DFT results

Q: What does N12-SX give for Pb₄Ca₂TeSe₃S₂ (Pmm2, No. 25)?
A: The strong-absorption edge at α = 10 × 10⁴ cm⁻¹ is 2.132 eV, the 589 nm reflectivity is 36.55 %, the index of refraction n for 589 nm light is 4.005, the imaginary part of the refractive index at 589 nm is 0.443, the index of refraction n for 193 nm light is 1.321 and the imaginary part of the refractive index at 193 nm is 2.119.

Task: estimate the AM05 result for the (110) surface of FePdAl2 (P4/mmm) (8.3 Å film).
Answer: net magnetization 0.19 Bohr magnetons per atom

Q: What does PBEsol+D3(BJ) give for a neutral vacancy on the Al sublattice (V_{Al}) in Al₂TeSe₄ (I4/m, No. 87) (vs. pure elements, 28 atoms/cell) (remark: doubtful: it includes the strain energy of another functional's geometry)?
A: The ΔEf is 4.35 eV.

Q: What does HISS give for a (010) surface slab of Ru₂LaB₂ (slab thickness of about 9 Å)?
A: The work function is 3.97 eV.

Task: estimate the r2SCAN result for the IrCs₃H₆(110) surface (Fm-3m, No. 225) (9.5 Å thick film).
Answer: calculated band gap Eg 1.97 eV

Q: What does PET-OMat-S (machine-learned potential) give for the BPSe₄(100) surface (I-4, No. 82) (11.2 Å thick film)?
A: The surface energy σ is 0.17 J/m².

Task: estimate the PBEsol result for the (010) surface of HfZr3N2 (Amm2) (7.6 Å film).
Answer: surface energy σ 2.28 J/m²

Q: What does PBEsol+DMFT give for Zn₅Rh₂La (Immm, No. 71)?
A: The calculated band gap Eg is 0.00 eV.

Task: estimate the PET-OMat-S (machine-learned potential) result for the ScSrAs(100) surface (P4/nmm, No. 129) (19.1 Å thick film).
Answer: surface energy σ 0.64 J/m²

Task: estimate the PBEsol result for NbTa₃Zn₂N₈ (R-3m, No. 166).
Answer: cell volume per atom 11.7 Å³/atom

Q: What does SevenNet-l3i5 (machine-learned potential) give for La incorporated on the Ba sublattice (La_{Ba}) in Zn₅Ba (Cmcm, No. 63) (1 of 4 replaced)?
A: The substitutional energy is -0.28 eV.

Task: estimate the r2SCAN result for Zr incorporated on the Ta sublattice (Zr_{Ta}) (site 3 of 3) in VTiTa₃C₅ (R3m, No. 160) (1 of 12 replaced) (remark: doubtful: the cells may differ in a second way, such as a distortion that only some of them made, so their differences needn't come from the stated change).
Answer: near-Fermi-level density of states (DOS, window half-width ≈ 0.4 eV) 0.315 states/eV per atom

Task: estimate the PBEsol result for the GaAuCa(110) surface (C2/m, No. 12) (7.8 Å thick film).
Answer: work function 4.37 eV

Q: What does BEEF-vdW give for the CoIr₃(11-20) surface (R-3m, No. 166) (8.0 Å thick film)?
A: The net magnetization is 0.46 Bohr magnetons per atom.

Q: What does HSE06+D3(BJ) give for Bi incorporated on the Hf sublattice (Bi_{Hf}) (13-fold site) in Hf₃Te₂ (I4/mmm, No. 139) (1 of 15 replaced)?
A: The substitutional energy is 1.71 eV.

Task: estimate the DD-r²SCANH result for N incorporated on the O sublattice (N_{O}) (site 3 of 3) in beta-lithium orthophosphate (Pmn2₁, No. 31) (1 of 16 replaced) (remark: doubtful).
Answer: calculated largest Eg near the Fermi energy 5.608 eV
In the lab, undoped Li3PO4 (Pnma) shows an optical gap of 8.16 eV (single crystal, 293 K, optical absorption edge at K = 100 cm-1).

Task: estimate the r2SCAN result for the (11-20) surface of Co6PdNi (P3m1) (5.0 Å film).
Answer: near-Fermi-level density of states (DOS, window half-width ≈ 0.2 eV) 0.856 states/eV per atom and maximum local spin moment 2.192 μ_B

Q: What does HSE06 give for a neutral B interstitial in Pt8PdCu2 (P-1) (33-atom cell, from the pure elements) (remark: doubtful: it includes the strain energy of another functional's geometry)?
A: The ΔEf is -0.74 eV.

Q: What does r2SCAN give for trizinc diantimonide (P-1, No. 2)?
A: The near-Fermi-level density of states (DOS, window half-width ≈ 0.4 eV) is 0.038 states/eV per atom.

Q: What does HISS give for the Zn₅Zr₂Sc(100) surface (I4/mmm, No. 139) (6.6 Å thick film)?
A: The near-Fermi-level density of states (DOS, window half-width ≈ 0.2 eV) is 0.531 states/eV per atom.

Q: What does HISS give for Al incorporated on the Ge sublattice (Al_{Ge}) (site 1 of 5) in Sn₅Ge₅Si₂ (P3m1, No. 156) (1 of 15 replaced)?
A: The calculated gap between the highest occupied and lowest unoccupied levels is 0.000 eV.

Q: What does r2SCAN give for a neutral vacancy on the Co sublattice (V_{Co}) (site 2 of 2) in Al₅PtCo₄ (P4/mmm, No. 123) (cell size N_atoms = 40)?
A: The average outward displacement of the defect's nearest neighbors is -0.043 Å and the largest host-atom relaxation distance is 0.104 Å.

Task: estimate the r²SCAN+rVV10 result for Si incorporated on the Ge sublattice (Si_{Ge}) (9-fold site) in Ni₄Sc₃Ge₄ (Immm, No. 71) (1 of 12 replaced).
Answer: near-Fermi-level density of states (DOS, window half-width ≈ 0.4 eV) 0.507 states/eV per atom

Task: estimate the r2SCAN result for Cu substituting for Pt (6-fold site) in Pt3Se4 (I41/amd) (1 in 12) (remark: doubtful: it includes the strain energy of another functional's geometry).
Answer: substitutional energy 0.69 eV